Simulation summary

monoclinic Zn3Mg2S4Te (#8), point defect Cu_i^0, supercell of 30 atoms by r²SCAN+D3(BJ)-ATM (remark: doubtful: the moment doesn't fit the electron count, so bands are partly filled on this k-mesh) => M_tot per cell 0.886 Bohr magnetons, largest atomic spin magnetic moment 0.064 Bohr magnetons
LTO NiLa2O4 by HISS => largest atomic spin magnetic moment 1.716 Bohr magnetons [experiment: ordered moment = 1.7 μB (for Ni, roughly, by neutron diffraction)]
tetragonal Ag2BaSb2 (#129), (110) face, 4.8 Å thick film by SevenNet-0 (machine-learned potential) => surface formation energy 0.35 J m-2
rhombohedral ZrNa2TeO6 (#148), (11-20) face, 5.5 Å thick film by HSE06 => calculated smallest valence-to-conduction band gap at the same k-point 4.280 eV